With DFT (r2SCAN), we obtain for BaCd2Sb2 [P-3m1] (remark: doubtful: it includes the strain energy of another functional's geometry) an energy of formation of -0.68 eV/atom.
Calculations on Sc4GeO8 [C2/m] with DFT (PBEsol) yield an energy of formation of -3.13 eV/atom.
With revPBE+D3(BJ), we obtain for Sn3Ge5C2 [Imm2] (+3% biaxial strain in the (001) plane) (remark: doubtful: the k-mesh, or the interpolation on it, may be too coarse) a density of states within about 0.2 eV of the Fermi level of 0.196 states/eV per atom.
With DFT (PBE), we obtain for BaPbSn2O6 [I-42m] (ε_biax = -3% in the (001) plane) a hole mass (harmonic mean over directions) of 1.108 m_e, an energy relative to the unstrained cell of 20.60 meV/atom and a mean in-plane stress, positive in tension of -7.660 GPa.
With DFT (LDA), we obtain for PbHgSSe [P-6m2] a density of states within about 0.2 eV of the Fermi level of 0.197 states/eV per atom.
Calculations on GaB2P3 [P3m1] with PET-MAD-S 1.6 (machine-learned potential) yield an energy of formation of -0.28 eV/atom.
With DFT (PBE), we obtain for VSiCSn [Pmm2] (remark: not the ground state) an energy of formation of 0.62 eV/atom.
With DFT (PBE), we obtain for BaCuP [P6_3/mmc] a density of 5.437 g/cm³, a mean distance to the nearest neighbour of 2.739 Å, a lattice constant a of 4.216 Å, a lattice constant c of 9.200 Å and a mean distance from the Ba site to its 12 nearest neighbours of 3.349 Å. Experiment gives it a = 4.239 Å (X-ray diffraction).